First-principles data

Compound, Space group, System, Theory, Largest spin moment on one atom [μB], experiment
CrB₂, Cmmm, uudd state, DFT-LDA, 0.976, "CrB2 (hexagonal C32 (AlB2-type), P6/mmm): ordered moment 0.5 μB (single crystal, for Cr, neutron scattering)"